Simulation summary

Task: estimate the SCAN result for Al6P5As in C222.
Answer: electron band mass 0.32 m_0

Task: estimate the GW (G0W0@PBE) result for zinc-blende GaN in F-43m (+1.5% biaxial strain in the (001) plane, other dimensions held).
Answer: theoretical E$_g$ 2.32 eV
In experiments on unstrained GaN (zincblende, F-43m), the band gap is 3.3 eV (0 K, direct).

Q: What does GGA-PBEsol give for orthorhombic barium bromide in No. 62?
A: The ρ is 5.024 g cm⁻³, the avg. NN distance r$_{NN}$ is 3.237 Å, the cell length a is 8.155 Å, the unit-cell edge length b is 4.899 Å, the lattice parameter c is 9.831 Å and the mean distance between the Br site and its first-shell neighbors is 3.555 Å.
Experimentally, it has a density of 4.78 g/cm³ (printed as specific gravity) and a = 8.276, b = 4.956, c = 9.919 Å (quoted from Brackett et al., on the paper's own axes).

Task: estimate the GGA-PBE result for CdMnS2 in C2/m.
Answer: cell length a 6.525 Å, unit-cell edge length b 3.751 Å, lattice parameter c 6.274 Å, ρ 5.006 g cm⁻³, avg. NN distance r$_{NN}$ 2.638 Å and β (conventional cell) 90.25 °

Task: estimate the GGA-PBEsol result for ReZnSr$_2$O$_6$ in No. 225.
Answer: average volume per atom 12.4 A^3/atom
Measurements on ReZnSr2O6 (I4/m) find a volume of 12.46 Å³/atom (diffraction).

Q: What does GGA-PBE give for B2 RuAl in Pm-3m (+1.2% biaxial strain in the (001) plane)?
A: The electronic density of states near the Fermi level (within about 0.2 eV) is 0.821 states/eV per atom, the average Fermi velocity is 5.400 10⁵ m/s, the total energy per atom referenced to zero strain is 3.961 meV per atom and the ⟨σ$_∥$⟩ (tension positive) is 3.780 GPa.

Task: estimate the GGA-PBE result for a 2D sheet of PtHfSe$_{10}$ (same cell size and shape as HfZrSe$_{10}$).
Answer: electronic density of states near the Fermi level (within about 0.2 eV) 0.650 states/eV per atom

Task: estimate the GGA-PBEsol result for a 2D sheet of MoTe$_4$Br (uniaxial strain of -1% in the sheet plane, transverse to the shortest primitive vector) (remark: without LO-TO splitting).
Answer: top zone-centre optical mode 287 cm^-1